Relaxed structures from a DFT study of Co on Nb's site in Nb2O5 (C2/c)

They can include metastable forms and reference structures, such as a clean host or a free molecule. Learned potentials proposed many of the starting structures, and made any amorphous part.

A periodic cell (CoNb47O120, charge +5, atomic moments summing to 2.7 μB), relaxed in r2SCAN:
168
Lattice="-12.7944 0 -0.0595 -3.5454 7.3394 -10.813 -3.5454 -7.3394 -10.813" pbc="T T T"
O -17.396 -0.369 -20.881
O -10.191 -0.352 -19.687
O -12.731 0.3 -19.194
O -15.583 -0.287 -18.754
O -18.073 0.457 -18.432
O -11.713 -2.058 -18.278
O -8.115 -0.428 -17.684
Nb -9.907 -1.194 -17.589
Nb -6.344 -1.151 -17.624
Nb -16.251 1.27 -17.565
Nb -12.719 1.252 -17.648
O -14.505 2.021 -17.597
O -17.357 -2.059 -16.994
O -10.943 0.375 -16.965
O -17.372 2.802 -16.978
O -7.071 2.115 -16.555
O -7.105 -2.684 -16.487
O -13.487 -0.269 -16.508
O -16.304 0.272 -16.054
O -9.921 2.751 -16.091
O -9.913 -2.146 -16.05
O -12.448 -2.773 -15.565
O -6.037 -0.328 -15.585
O -12.427 2.087 -15.591
Nb -13.503 -1.227 -14.965
O -8.898 -4.405 -14.898
Nb -10.691 -3.701 -14.877
Nb -7.123 -3.661 -14.95
O -15.266 -1.998 -14.91
Nb -17.058 -1.272 -14.925
O -8.842 0.474 -14.926
Nb -10.628 1.203 -14.916
Nb -7.065 1.204 -14.934
O -15.222 2.868 -14.897
Nb -16.948 3.622 -14.872
Nb -13.422 3.617 -14.943
O -5.268 2.119 -14.252
O -11.693 4.549 -14.261
O -5.322 -2.807 -14.233
O -11.666 -0.355 -14.238
O -7.817 -2.132 -13.751
O -14.182 0.296 -13.782
O -7.782 2.755 -13.79
O -14.268 5.165 -13.795
O -14.248 -4.609 -13.669
O -17.075 -5.151 -13.375
O -10.655 -2.689 -13.361
O -17.066 -0.28 -13.399
O -10.649 2.185 -13.387
O -17.039 4.648 -13.369
O -13.2 -2.063 -12.906
O -6.777 0.389 -12.891
O -13.165 2.822 -12.876
O -6.847 -4.507 -12.825
O -6.803 5.306 -12.846
Nb -11.326 -1.084 -12.278
Nb -14.242 6.081 -12.251
Nb -7.915 -6.002 -12.177
O -9.693 -5.309 -12.171
Nb -5.066 -3.614 -12.208
Nb -14.277 -3.447 -12.248
O -16.059 -2.871 -12.225
Nb -7.772 -1.146 -12.223
O -9.581 -0.395 -12.173
Nb -14.196 1.279 -12.241
Nb -4.971 1.279 -12.183
O -15.981 2.002 -12.244
Nb -11.373 3.713 -12.179
Nb -7.792 3.71 -12.232
O -9.582 4.427 -12.206
Nb -4.986 6.188 -12.158
O -12.391 0.368 -11.558
O -6.041 -2.063 -11.533
O -5.991 2.829 -11.544
O -12.406 5.265 -11.511
O -12.793 -4.844 -11.333
O -14.124 -5.358 -11.054
O -14.913 -0.285 -11.08
O -8.518 2.184 -11.052
O -14.909 4.624 -11.05
O -8.57 -2.674 -11.035
O -8.514 7.092 -11.047
O -11.438 -2.215 -10.759
O -4.988 -4.604 -10.665
O -11.361 2.725 -10.656
O -11.386 -7.123 -10.638
O -4.981 0.302 -10.642
O -4.975 5.223 -10.617
O -13.968 -2.854 -10.19
O -13.891 2.078 -10.186
O -7.469 4.535 -10.171
O -7.596 -5.204 -10.119
O -7.498 -0.332 -10.15
Nb -5.968 -6.011 -9.569
O -10.354 -4.399 -9.514
Nb -12.077 -3.552 -9.513
O -3.935 -1.981 -9.501
Nb -14.97 -1.228 -9.524
Nb -5.711 -1.211 -9.468
O -10.306 0.461 -9.492
Nb -12.088 1.173 -9.493
Nb -8.521 1.217 -9.513
O -3.889 2.912 -9.473
Nb -14.9 3.603 -9.52
Nb -5.682 3.628 -9.481
O -10.211 5.288 -9.463
Nb -8.441 6.067 -9.515
Co -14.336 -6.243 -9.385
O -3.5 -6.213 -9.405
Nb -8.632 -3.503 -9.425
Nb -11.964 5.997 -9.44
O -3.019 -5.096 -8.931
O -13.082 4.52 -8.853
O -13.029 -5.256 -8.771
O -6.739 -2.78 -8.843
O -13.117 -0.391 -8.84
O -6.715 2.096 -8.818
O -2.795 5.242 -8.355
O -9.305 -2.069 -8.311
O -2.844 0.283 -8.297
O -9.233 2.736 -8.32
O -5.675 -5.186 -7.976
O -12.099 2.161 -7.962
O -12.062 -2.709 -7.924
O -5.694 -0.267 -7.912
O -5.67 4.611 -7.946
O -8.184 -4.494 -7.468
O -14.633 -2.17 -7.527
O -14.618 2.838 -7.491
O -8.221 0.387 -7.423
O -4.549 -2.993 -6.897
Nb -6.408 -3.634 -6.824
Nb -12.841 -1.145 -6.807
O -11.064 -0.409 -6.76
Nb -6.415 1.294 -6.768
Nb -2.846 1.306 -6.772
O -4.626 2.011 -6.764
Nb -12.785 3.724 -6.808
Nb -9.211 3.742 -6.805
O -11.01 4.455 -6.809
Nb -9.278 -1.071 -6.719
Nb -2.793 -3.465 -6.387
O -13.852 0.371 -6.158
O -7.411 -2.066 -6.137
O -7.436 2.827 -6.108
O -9.931 -2.704 -5.641
O -3.55 -0.278 -5.61
O -9.949 2.22 -5.59
O -12.884 -2.18 -5.286
O -12.81 2.745 -5.264
O -6.409 0.305 -5.219
O -2.593 -2.779 -4.663
O -8.925 -0.33 -4.748
O -2.549 2.112 -4.734
Nb -7.087 -1.327 -4.201
O -5.319 -2.004 -4.122
O -11.749 0.48 -4.089
Nb -13.518 1.232 -4.112
Nb -9.974 1.235 -4.064
Nb -3.603 -1.067 -3.974
O -1.772 -0.325 -3.398
O -8.164 2.102 -3.328
O -4.395 0.387 -2.952
O -7.043 -0.397 -2.526
O -9.63 0.293 -2.075
Nb -7.792 0.984 -1.488
O -12.441 -0.422 -1.328
O -2.476 0.417 -0.724

A periodic cell (CoNb19O50, charge +6, net moment 2 μB), relaxed in HSE06 with forces of up to 0.46 eV/Å left:
70
Lattice="6.3972 -7.3394 0.0298 -7.8231 -2.4465 5.3619 -4.9713 -7.3394 -5.4214" pbc="T T T"
Nb -3.437 -11.026 -4.179
O -5.302 -6.983 -4.188
Nb -0.817 -13.426 -4.135
Co -3.944 -7.62 -3.643
O -1.736 -14.98 -3.406
O -1.729 -10.093 -3.446
O 2.316 -11.955 -3.073
O -4.237 -9.186 -3.033
O -0.757 -12.468 -2.664
O -0.848 -7.552 -2.687
O -7.144 -10.014 -2.62
O -3.243 -11.718 -2.136
O 3.187 -9.509 -2.073
O -3.448 -7.109 -2.134
Nb -1.339 -10.824 -1.484
O 0.475 -10.368 -1.455
Nb 2.214 -6.115 -1.454
Nb -4.136 -13.178 -1.433
Nb -7.94 -8.518 -1.436
Nb -1.348 -6.098 -1.41
O 0.368 -5.45 -1.368
O -5.991 -12.881 -1.324
O -6.109 -7.94 -1.34
Nb 2.269 -10.881 -1
Nb -4.452 -8.726 -0.997
O -2.447 -9.451 -0.751
O 3.938 -7.027 -0.753
O -2.594 -14.333 -0.717
O -8.845 -11.889 -0.744
O -2.446 -4.573 -0.709
O -4.912 -5.22 -0.259
O -5.032 -10.268 -0.246
O 1.451 -7.573 -0.167
O 1.476 -2.682 -0.217
O -7.806 -14.484 0.029
O -1.423 -11.911 -0.005
O -1.494 -7.099 0.046
O -8.014 -9.523 0.071
O -1.44 -2.208 0.073
O -3.954 -12.586 0.57
O -4.004 -7.743 0.586
O 2.47 -5.231 0.631
O -3.962 -2.748 0.625
O -10.509 -10.195 0.719
Nb -8.395 -5.957 1.142
Nb -8.397 -11.066 1.222
O -0.33 -9.255 1.308
Nb -2.082 -8.618 1.292
O -6.716 -6.793 1.256
Nb -4.927 -6.101 1.31
O -6.697 -11.754 1.365
Nb 1.379 -8.392 1.394
O -0.26 -4.287 1.431
Nb -2.039 -3.696 1.355
Nb -4.879 -11.15 1.475
O -10.995 -7.513 1.495
O -3.18 -10.127 1.938
O -9.708 -7.457 2.014
O -3.143 -5.205 1.963
O -5.686 -9.53 2.424
O -5.691 -4.583 2.364
O 0.732 -6.994 2.569
O -2.165 -7.588 2.74
O -8.507 -5.074 2.677
O -4.656 -7.002 3.29
O -4.68 -2.099 3.32
Nb -5.632 -3.676 3.876
Nb -2.775 -10.965 4.001
O -1.012 -10.321 4.015
Nb -2.825 -6.117 3.977

A periodic cell (CoNb19O50, charge +5, net moment 3 μB), relaxed in HSE06 with forces of up to 0.37 eV/Å left:
70
Lattice="6.3972 -7.3394 0.0298 -7.8231 -2.4465 5.3619 -4.9713 -7.3394 -5.4214" pbc="T T T"
Nb -3.427 -11.032 -4.181
Nb -0.785 -13.46 -4.115
O -5.44 -6.972 -4.061
Co -3.916 -7.589 -3.763
O -1.775 -14.987 -3.393
O -1.712 -10.116 -3.447
O 2.319 -11.948 -3.106
O -4.21 -9.169 -3.055
O -0.776 -7.586 -2.658
O -0.783 -12.471 -2.65
O -7.145 -10.01 -2.625
O -3.255 -11.717 -2.122
O 3.179 -9.5 -2.086
O -3.381 -7.112 -2.127
Nb -1.333 -10.834 -1.485
O 0.482 -10.365 -1.464
Nb -4.139 -13.174 -1.417
Nb -7.935 -8.522 -1.43
Nb -1.39 -6.127 -1.411
Nb 2.185 -6.096 -1.438
O 0.337 -5.462 -1.402
O -5.991 -12.883 -1.313
O -6.107 -7.925 -1.337
Nb -4.421 -8.662 -1.073
Nb 2.28 -10.849 -1.01
O -8.836 -11.908 -0.775
O -2.596 -14.34 -0.708
O -2.415 -9.456 -0.746
O 3.922 -7.029 -0.742
O -2.464 -4.584 -0.718
O -4.97 -10.222 -0.257
O -4.927 -5.196 -0.254
O 1.431 -7.571 -0.155
O 1.464 -2.726 -0.24
O -7.841 -14.473 0.033
O -1.42 -11.917 0.003
O -7.951 -9.528 0.067
O -1.474 -7.096 0.06
O -1.465 -2.223 0.057
O -3.954 -12.588 0.578
O -3.984 -7.71 0.553
O 2.435 -5.23 0.612
O -3.974 -2.74 0.624
O -10.366 -10.247 0.692
Nb -8.405 -5.953 1.15
Nb -8.432 -11.052 1.232
O -6.69 -11.757 1.309
O -0.342 -9.262 1.332
Nb -2.097 -8.634 1.295
O -6.719 -6.783 1.258
Nb -4.93 -6.087 1.302
Nb -4.922 -11.121 1.429
Nb 1.366 -8.383 1.411
O -0.266 -4.286 1.438
Nb -2.037 -3.697 1.354
O -11 -7.552 1.486
O -3.169 -10.122 1.955
O -9.709 -7.474 2.004
O -3.137 -5.206 1.951
O -5.678 -9.539 2.444
O -5.671 -4.583 2.4
O 0.71 -6.995 2.584
O -2.173 -7.592 2.74
O -8.508 -5.068 2.684
O -4.665 -7.012 3.284
O -4.683 -2.097 3.34
Nb -5.626 -3.674 3.92
Nb -2.79 -10.95 4.002
Nb -2.832 -6.125 3.979
O -1.019 -10.322 4.077

A periodic cell (CoNb19O50, charge +4, net moment 2 μB), relaxed in HSE06 with forces of up to 0.17 eV/Å left:
70
Lattice="6.3972 -7.3394 0.0298 -7.8231 -2.4465 5.3619 -4.9713 -7.3394 -5.4214" pbc="T T T"
Nb -3.461 -11.004 -4.166
O -5.507 -6.948 -4.15
Nb -0.757 -13.46 -4.118
Co -3.924 -7.606 -3.854
O -1.703 -10.107 -3.452
O -1.792 -14.976 -3.382
O 2.33 -11.943 -3.098
O -4.168 -9.299 -2.963
O -0.932 -7.551 -2.667
O -0.753 -12.456 -2.624
O -7.12 -10.009 -2.62
O -3.245 -11.759 -2.111
O 3.163 -9.508 -2.072
O -3.283 -7.061 -2.048
Nb -1.318 -10.853 -1.523
Nb -7.882 -8.5 -1.455
Nb -4.131 -13.187 -1.387
O 0.481 -10.339 -1.449
O -6.057 -7.9 -1.369
Nb 2.195 -6.086 -1.41
O 0.357 -5.448 -1.406
O -5.985 -12.879 -1.299
Nb -1.379 -6.099 -1.35
Nb -4.41 -8.781 -1.134
Nb 2.259 -10.857 -0.985
O -8.814 -11.913 -0.803
O -2.412 -9.457 -0.756
O -2.586 -14.339 -0.689
O 3.906 -7.024 -0.742
O -2.453 -4.566 -0.697
O -4.91 -5.216 -0.281
O -5.001 -10.25 -0.234
O 1.444 -2.726 -0.239
O 1.423 -7.565 -0.139
O -7.862 -14.445 0.034
O -1.43 -11.899 0.006
O -7.86 -9.495 0.049
O -1.436 -7.083 0.109
O -1.473 -2.219 0.053
O -10.309 -10.251 0.486
O -3.972 -12.586 0.604
O -3.975 -7.74 0.566
O 2.425 -5.202 0.619
O -3.986 -2.746 0.635
Nb -8.403 -5.931 1.149
Nb -8.536 -10.983 1.179
O -6.722 -6.779 1.244
O -6.756 -11.716 1.31
O -0.352 -9.262 1.335
Nb -2.131 -8.646 1.297
Nb -4.916 -6.135 1.283
Nb 1.348 -8.376 1.434
O -0.291 -4.324 1.407
Nb -2.041 -3.704 1.354
Nb -4.997 -11.142 1.469
O -10.978 -7.548 1.51
O -3.118 -5.219 1.931
O -3.189 -10.13 1.97
O -9.692 -7.442 2.033
O -5.619 -4.633 2.416
O -5.697 -9.543 2.468
O 0.682 -7.018 2.622
O -2.169 -7.608 2.747
O -8.505 -5.058 2.695
O -4.654 -7.023 3.271
O -4.648 -2.096 3.318
Nb -5.615 -3.647 3.918
Nb -2.791 -10.943 4.001
Nb -2.826 -6.12 3.974
O -1.024 -10.319 4.052

A periodic cell (CoNb19O50, charge +3, net moment 3 μB), relaxed in HSE06 with forces of up to 0.23 eV/Å left:
70
Lattice="6.3972 -7.3394 0.0298 -7.8231 -2.4465 5.3619 -4.9713 -7.3394 -5.4214" pbc="T T T"
Nb -3.456 -11.003 -4.172
Nb -0.733 -13.488 -4.138
O -5.484 -6.937 -4.099
Co -3.862 -7.549 -3.79
O -1.712 -10.117 -3.453
O -1.785 -14.986 -3.385
O 2.3 -11.922 -3.124
O -4.192 -9.302 -2.986
O -0.798 -7.582 -2.686
O -0.779 -12.457 -2.648
O -7.127 -10.014 -2.631
O -3.256 -11.758 -2.109
O 3.174 -9.5 -2.067
O -3.281 -7.071 -1.983
Nb -1.308 -10.872 -1.522
O 0.487 -10.346 -1.458
Nb -7.861 -8.501 -1.459
O 0.29 -5.49 -1.46
Nb -4.135 -13.182 -1.38
O -6.061 -7.903 -1.361
Nb -1.508 -6.175 -1.38
Nb 2.099 -6.054 -1.393
O -5.989 -12.881 -1.307
Nb -4.31 -8.624 -1.218
Nb 2.281 -10.825 -1.001
O -8.81 -11.927 -0.821
O -2.391 -9.471 -0.759
O -2.587 -14.346 -0.701
O 3.92 -7.029 -0.71
O -2.461 -4.57 -0.692
O 1.44 -2.743 -0.252
O -4.925 -10.136 -0.201
O -4.92 -5.187 -0.238
O 1.423 -7.559 -0.128
O -7.861 -14.451 0.038
O -1.417 -11.913 0.009
O -7.864 -9.51 0.029
O -1.44 -7.088 0.116
O -1.469 -2.229 0.061
O -10.296 -10.277 0.503
O -3.96 -12.578 0.588
O -3.948 -7.714 0.614
O 2.401 -5.21 0.601
O -3.983 -2.735 0.635
Nb -8.507 -11.002 1.183
O -6.735 -6.788 1.238
Nb -8.423 -5.942 1.151
O -6.726 -11.73 1.263
O -0.354 -9.261 1.336
Nb -2.138 -8.653 1.315
Nb -4.931 -6.138 1.288
Nb -2.036 -3.722 1.35
Nb -4.992 -11.061 1.397
Nb 1.344 -8.378 1.446
O -0.287 -4.335 1.409
O -11.025 -7.562 1.485
O -3.112 -5.228 1.946
O -3.164 -10.138 1.986
O -9.736 -7.473 2.003
O -5.623 -4.631 2.44
O -5.677 -9.562 2.504
O 0.686 -7.014 2.613
O -8.512 -5.08 2.693
O -2.163 -7.623 2.769
O -4.678 -7.027 3.297
O -4.666 -2.093 3.314
Nb -5.629 -3.639 3.932
Nb -2.821 -10.94 4.014
Nb -2.842 -6.125 3.973
O -1.039 -10.325 4.05

A periodic cell (CoNb19O50, charge +2, net moment 4 μB), relaxed in HSE06 with forces of up to 0.14 eV/Å left:
70
Lattice="6.3972 -7.3394 0.0298 -7.8231 -2.4465 5.3619 -4.9713 -7.3394 -5.4214" pbc="T T T"
O 1.027 -14.151 -4.201
Nb -1.035 -13.362 -4.115
Nb -3.614 -10.876 -4.043
Co -3.15 -6.175 -3.669
O -1.735 -14.988 -3.39
O -1.721 -10.073 -3.385
O -4.243 -9.435 -2.854
O 2.354 -12.106 -2.809
O -0.755 -12.481 -2.605
O -7.152 -10.019 -2.604
O -0.663 -7.61 -2.518
O -3.238 -11.809 -2.115
O 3.181 -9.482 -2.045
O -3.158 -7.027 -1.958
Nb -4.123 -13.28 -1.439
Nb 2.25 -11.032 -1.368
Nb -1.36 -10.894 -1.385
O 0.436 -10.372 -1.383
Nb -7.834 -8.541 -1.404
O -6.039 -7.873 -1.375
Nb 2.189 -6.106 -1.427
O -5.99 -12.921 -1.287
Nb -4.248 -8.504 -1.305
Nb -1.334 -6.083 -1.286
O 0.413 -5.405 -1.323
O -2.595 -14.399 -0.682
O -8.845 -11.861 -0.719
O -2.407 -9.436 -0.707
O 3.925 -6.987 -0.715
O -2.392 -4.554 -0.68
O -4.903 -10.089 -0.194
O -4.887 -5.17 -0.16
O 1.474 -7.579 -0.125
O 1.455 -2.582 -0.11
O -1.49 -11.987 0.036
O -7.917 -14.402 0.085
O -7.857 -9.506 0.087
O -1.452 -2.147 0.1
O -1.406 -7.061 0.189
O -5.953 -15.921 0.499
O -3.996 -12.668 0.618
O -3.936 -2.775 0.635
O -3.93 -7.684 0.661
O 2.36 -5.17 0.703
O -10.28 -9.955 0.765
O -6.72 -11.691 1.302
Nb -4.92 -11.076 1.299
Nb -8.491 -11.022 1.346
O -0.343 -9.25 1.325
Nb 1.428 -8.588 1.338
O -6.721 -6.767 1.278
Nb -8.509 -6.129 1.266
Nb -4.925 -6.141 1.327
Nb -2.191 -3.67 1.323
Nb -2.143 -8.598 1.352
O -0.369 -4.283 1.357
O -3.171 -10.134 1.962
O -9.406 -7.702 2.001
O -3.14 -5.208 2.016
O -5.667 -9.529 2.464
O -5.648 -4.601 2.516
O 0.758 -7.073 2.6
O -8.554 -5.134 2.734
O -2.178 -7.614 2.829
O -4.657 -6.995 3.345
O -4.661 -2.086 3.35
Nb -2.862 -10.969 3.997
O -1.069 -10.339 3.989
Nb -2.863 -6.06 4.036
Nb -5.651 -3.613 3.974

A periodic cell (CoNb19O50, charge +1, net moment 3 μB), relaxed in HSE06 with forces of up to 0.23 eV/Å left:
70
Lattice="6.3972 -7.3394 0.0298 -7.8231 -2.4465 5.3619 -4.9713 -7.3394 -5.4214" pbc="T T T"
Nb -0.584 -13.531 -4.06
Nb -3.516 -11.042 -4.108
O -5.248 -6.732 -3.976
Co -3.5 -6.045 -3.768
O -1.708 -15.022 -3.361
O -1.737 -10.093 -3.406
O -4.251 -9.513 -2.852
O 2.191 -11.999 -2.787
O -0.754 -12.459 -2.614
O -7.159 -10.069 -2.597
O -0.725 -7.607 -2.586
O -3.265 -11.864 -2.1
O -3.269 -6.96 -2.097
O 3.18 -9.463 -1.997
Nb -4.178 -13.325 -1.4
Nb -1.385 -10.964 -1.4
Nb -7.853 -8.546 -1.424
Nb -4.228 -8.526 -1.397
Nb -1.415 -6.076 -1.401
O 0.37 -5.439 -1.368
O -6.023 -12.861 -1.339
Nb 2.194 -10.982 -1.317
O 0.381 -10.334 -1.337
O -6.075 -7.945 -1.336
Nb 2.175 -6.076 -1.318
O -2.554 -14.382 -0.69
O -8.856 -11.893 -0.719
O -2.461 -9.452 -0.745
O -2.438 -4.557 -0.696
O 3.976 -7.003 -0.644
O -4.939 -10.073 -0.158
O -4.935 -5.171 -0.152
O 1.473 -7.577 -0.096
O 1.465 -2.608 -0.104
O -7.838 -14.435 0.068
O -1.508 -11.997 0.059
O -8.007 -9.537 0.088
O -1.48 -7.085 0.066
O -1.444 -2.18 0.117
O -4.99 -15.066 0.167
O -3.989 -12.618 0.638
O -3.954 -7.685 0.643
O -10.474 -9.973 0.731
O 2.434 -5.183 0.662
O -3.941 -2.776 0.656
O -6.723 -11.7 1.341
Nb -8.469 -11.071 1.314
Nb -4.911 -11.022 1.335
O -0.342 -9.214 1.317
Nb -2.138 -8.596 1.306
O -6.771 -6.798 1.281
Nb -8.565 -6.173 1.278
Nb -4.958 -6.182 1.308
O -0.35 -4.33 1.325
Nb -2.152 -3.715 1.328
Nb 1.459 -8.581 1.371
O -3.152 -10.132 1.967
O -9.6 -7.701 1.967
O -3.163 -5.228 1.993
O -5.689 -4.643 2.499
O -5.629 -9.538 2.569
O 0.738 -7.096 2.629
O -8.578 -5.172 2.749
O -2.174 -7.598 2.776
O -4.657 -7.002 3.351
O -4.689 -2.131 3.352
Nb -2.865 -10.985 4.028
O -1.079 -10.335 3.99
Nb -2.876 -6.086 4.019
Nb -5.696 -3.657 3.957

A periodic cell (CoNb19O50, net moment 2 μB), relaxed in HSE06 with forces of up to 0.21 eV/Å left:
70
Lattice="6.3972 -7.3394 0.0298 -7.8231 -2.4465 5.3619 -4.9713 -7.3394 -5.4214" pbc="T T T"
Nb -0.562 -13.54 -4.06
Nb -3.514 -11.051 -4.106
O -5.219 -6.757 -4.012
Co -3.443 -6.118 -3.815
O -1.704 -15.013 -3.399
O -1.756 -10.116 -3.388
O 2.217 -12.04 -2.818
O -4.25 -9.533 -2.833
O -0.739 -12.478 -2.607
O -7.145 -10.053 -2.62
O -0.732 -7.604 -2.562
O -3.261 -11.882 -2.076
O -3.247 -6.976 -2.097
O 3.151 -9.468 -2.018
Nb -4.18 -13.341 -1.375
Nb -1.393 -10.967 -1.405
Nb 2.187 -11.009 -1.353
O 0.384 -10.354 -1.357
Nb -7.83 -8.538 -1.427
Nb -4.236 -8.524 -1.388
O -6.047 -7.893 -1.385
Nb -1.421 -6.078 -1.387
O 0.365 -5.438 -1.357
O -6.02 -12.862 -1.321
Nb 2.169 -6.071 -1.304
O -2.549 -14.381 -0.677
O -8.846 -11.899 -0.723
O -2.447 -9.451 -0.735
O -2.446 -4.555 -0.702
O 3.974 -7.001 -0.648
O -4.944 -10.045 -0.151
O 1.463 -7.579 -0.096
O -4.941 -5.152 -0.136
O 1.444 -2.685 -0.132
O -4.95 -15.12 0.11
O -7.833 -14.436 0.076
O -1.507 -11.993 0.062
O -7.848 -9.5 0.062
O -1.486 -7.076 0.078
O -1.461 -2.184 0.091
O -3.955 -2.778 0.638
O -4 -12.601 0.651
O -10.352 -10.09 0.67
O -3.963 -7.657 0.662
O 2.443 -5.202 0.676
O -6.794 -11.626 1.289
Nb -8.652 -10.979 1.284
Nb -5.019 -11.038 1.324
O -0.351 -9.203 1.326
Nb -2.168 -8.605 1.323
O -6.776 -6.766 1.3
Nb -8.584 -6.166 1.276
Nb -4.969 -6.139 1.347
O -0.363 -4.336 1.335
Nb -2.151 -3.709 1.317
Nb 1.457 -8.587 1.371
O -3.162 -10.12 1.982
O -9.573 -7.721 1.954
O -3.154 -5.221 2
O -5.636 -9.531 2.584
O 0.741 -7.098 2.639
O -5.649 -4.623 2.586
O -2.177 -7.594 2.787
O -8.593 -5.171 2.753
O -4.655 -7.002 3.366
O -4.665 -2.108 3.353
Nb -2.882 -10.979 4.003
O -1.092 -10.331 4.004
Nb -2.877 -6.077 4.033
Nb -5.697 -3.591 4.054

A periodic cell (CoNb19O50, charge -1, net moment 1 μB), relaxed in HSE06 with forces of up to 0.26 eV/Å left:
70
Lattice="6.3972 -7.3394 0.0298 -7.8231 -2.4465 5.3619 -4.9713 -7.3394 -5.4214" pbc="T T T"
Nb -0.56 -13.545 -4.073
Nb -3.519 -11.063 -4.08
O -5.244 -6.741 -4.043
Co -3.431 -6.09 -3.833
O -1.704 -15.034 -3.4
O -1.763 -10.119 -3.392
O 2.223 -11.997 -2.828
O -4.252 -9.537 -2.821
O -0.739 -12.491 -2.601
O -7.135 -10.061 -2.62
O -0.74 -7.599 -2.575
O -3.244 -6.982 -2.08
O -3.259 -11.909 -2.036
O 3.148 -9.451 -2.01
Nb -1.428 -11.007 -1.408
Nb 2.162 -11.002 -1.366
O 0.363 -10.363 -1.372
Nb -7.819 -8.535 -1.426
Nb -4.219 -8.516 -1.381
O -6.036 -7.884 -1.391
Nb -1.448 -6.082 -1.392
O 0.355 -5.443 -1.362
Nb -4.216 -13.427 -1.329
O -6.024 -12.865 -1.317
Nb 2.152 -6.068 -1.301
O -2.501 -14.378 -0.68
O -8.835 -11.908 -0.735
O -2.446 -9.454 -0.722
O -2.444 -4.555 -0.704
O 3.972 -7.001 -0.646
O -4.947 -10.028 -0.137
O 1.464 -7.591 -0.104
O -4.943 -5.148 -0.136
O 1.442 -2.693 -0.11
O -4.916 -15.053 -0.039
O -7.858 -14.427 0.079
O -1.483 -11.987 0.083
O -7.827 -9.507 0.056
O -1.483 -7.074 0.079
O -1.465 -2.179 0.099
O -10.313 -10.118 0.617
O -3.971 -12.564 0.672
O -3.963 -7.648 0.671
O 2.408 -5.21 0.669
O -3.954 -2.777 0.653
O -6.789 -11.631 1.283
Nb -8.669 -10.984 1.273
Nb -5.023 -11.036 1.325
O -0.349 -9.2 1.336
Nb -2.167 -8.608 1.32
O -6.77 -6.763 1.312
Nb -8.591 -6.165 1.293
O -0.371 -4.34 1.337
Nb -2.16 -3.712 1.313
Nb 1.466 -8.588 1.376
Nb -4.973 -6.127 1.353
O -3.153 -10.112 1.994
O -9.556 -7.695 1.953
O -3.151 -5.224 2.001
O -5.64 -9.527 2.585
O 0.751 -7.091 2.619
O -5.64 -4.628 2.602
O -2.175 -7.595 2.784
O -8.585 -5.169 2.775
O -4.659 -7.006 3.369
O -4.66 -2.111 3.352
Nb -2.891 -10.982 4.002
O -1.095 -10.34 4.009
Nb -2.885 -6.085 4.029
Nb -5.696 -3.58 4.074

A periodic cell (CoNb19O50, charge -2), relaxed in HSE06 with forces of up to 0.26 eV/Å left:
70
Lattice="6.3972 -7.3394 0.0298 -7.8231 -2.4465 5.3619 -4.9713 -7.3394 -5.4214" pbc="T T T"
Nb -0.538 -13.545 -4.091
O -5.219 -6.725 -4.07
Nb -3.529 -11.113 -4.025
Co -3.427 -6.079 -3.847
O -1.684 -15.041 -3.414
O -1.756 -10.11 -3.398
O 2.225 -11.996 -2.831
O -4.255 -9.534 -2.817
O -0.713 -12.51 -2.616
O -7.126 -10.06 -2.63
O -0.738 -7.591 -2.575
O -3.24 -6.973 -2.091
O -3.22 -11.907 -2.042
O 3.142 -9.447 -2.014
O -6.072 -12.773 -1.375
Nb -1.521 -11.071 -1.417
Nb 2.112 -10.993 -1.372
O 0.332 -10.401 -1.405
Nb -7.815 -8.521 -1.42
Nb -4.213 -8.512 -1.383
O -6.021 -7.886 -1.392
Nb -1.457 -6.07 -1.396
O 0.353 -5.444 -1.364
Nb 2.151 -6.066 -1.301
Nb -4.348 -13.642 -1.186
O -2.387 -14.338 -0.686
O -8.84 -11.897 -0.725
O -2.455 -9.445 -0.711
O 3.976 -7 -0.662
O -2.45 -4.556 -0.712
O -4.898 -14.946 -0.085
O -4.947 -10.017 -0.13
O 1.465 -7.598 -0.114
O -4.948 -5.147 -0.133
O 1.459 -2.697 -0.055
O -7.854 -14.419 0.061
O -1.466 -11.969 0.124
O -7.822 -9.502 0.059
O -1.483 -7.066 0.075
O -1.466 -2.174 0.097
O -10.313 -10.099 0.624
O -3.96 -12.556 0.677
O -3.96 -7.642 0.674
O 2.418 -5.225 0.663
O -3.956 -2.778 0.654
O -6.787 -11.629 1.283
Nb -8.671 -10.983 1.28
Nb -5.023 -11.036 1.324
O -0.353 -9.203 1.33
Nb -2.158 -8.612 1.308
O -6.759 -6.774 1.332
Nb -8.571 -6.168 1.291
O -0.383 -4.341 1.314
Nb -2.173 -3.699 1.307
Nb 1.462 -8.558 1.392
Nb -4.974 -6.124 1.36
O -9.549 -7.685 1.937
O -3.153 -10.111 1.993
O -3.168 -5.22 1.997
O -5.638 -9.524 2.582
O 0.762 -7.13 2.613
O -5.644 -4.64 2.623
O -2.174 -7.587 2.772
O -8.583 -5.172 2.78
O -4.668 -7.011 3.361
O -4.649 -2.129 3.369
Nb -2.894 -10.992 3.993
O -1.097 -10.345 4.012
Nb -2.869 -6.057 4.016
Nb -5.701 -3.598 4.106
